Simulation summary

- Ca$_2$Pt (Fm$\bar{3}$m, no. 225): DFT-r2SCAN R(450 nm) 66 %, R(550 nm) 73 %, R(633 nm) 65 %, R(650 nm) 65 %
- CsCl-type SmTl: DFT-r2SCAN cell volume per atom 28.2 Å³/atom; vs expt.: volume = 28.09 Å³/atom (diffraction)
- Fr2RbAmCl6 (Fm-3m): r2SCAN+rVV10 μ$_{0M}$ 0.19 T
- Ba$_6$Ca$_2$RuIr$_3$O$_{18}$ (Cm, no. 8), recoil-free γ-ray resonance absorption by ruthenium-99: DFT-r2SCAN isomer shift at Ru nuclei with respect to a metallic Ru absorber 0.08 mm/s, Ru quadrupole interaction eQV_zz -0.10 mm/s, V$_{zz}$(Ru) -1.33 ×10²¹ V/m², η of the EFG at Ru 0.52
- SrRh$_4$Ga$_6$ (P$\bar{6}$m2, no. 187): DFT-r2SCAN N(E$_F$) 0.47 per eV per atom
- WICl3 (C2/m): r2SCAN+U+rVV10 splitting between the top valence band and the next same-spin band 0.02 eV
- TiPt$_6$Al (P4/mmm, no. 123): DFT-r2SCAN Im ε$_{inter}$ at ħω = 0.5 eV 15, Im ε$_{inter}$ at ħω = 0.75 eV 32, Im ε$_{inter}$ at ħω = 1 eV 34, Im ε$_{inter}$ at ħω = 1.25 eV 41, Im ε$_{inter}$ at ħω = 1.5 eV 39, Im ε$_{inter}$ at ħω = 2 eV 35
- La$_2$Zn$_3$AlGe$_4$ (P$\bar{4}$m2, no. 115): DFT-r2SCAN number of electrons in occupied 3p states per Al atom 2.0, occupied Al 3p band center relative to the Fermi level -4.95 eV, number of electrons in occupied 4s states per Ge atom 1.5, occupied Ge 4s band center relative to the Fermi level -9.10 eV, number of electrons in occupied 4p states per Ge atom 3.3, occupied Ge 4p band center relative to the Fermi level -3.49 eV
- PuMgBe$_2$H$_8$ (P$\bar{3}$, no. 147): DFT-r2SCAN unscreened plasma frequency 0.58 eV, Fermi velocity v$_F$ (rms) 1.82 ×10⁵ m/s, ρ·λ 289 ×10⁻¹⁶ Ω m², minimum plasma frequency 0.30 eV, maximum plasma frequency 0.68 eV, ρλ along the most favorable axis 218 ×10⁻¹⁶ Ω m²
- Fe$_2$Ni$_3$ (C2/m, no. 12): DFT-r2SCAN magnetic moment 1.59 μB per atom; vs expt.: Fe0.4Ni0.6 (alloy, Fm-3m): saturation moment per atom = 1.5 μB (magnetisation)
- BaIr$_2$Sn$_2$ (I4/mmm, no. 139): DFT-r2SCAN DOS at the Fermi level (SOC included) 0.27 per eV per atom
- Zr$_5$GeBi$_2$ (Pbam, no. 55): DFT-r2SCAN mean net atomic charge of Zr from Bader analysis 1.06 e, mean net atomic charge of Ge from Bader analysis -1.90 e, mean net atomic charge of Bi from Bader analysis -1.69 e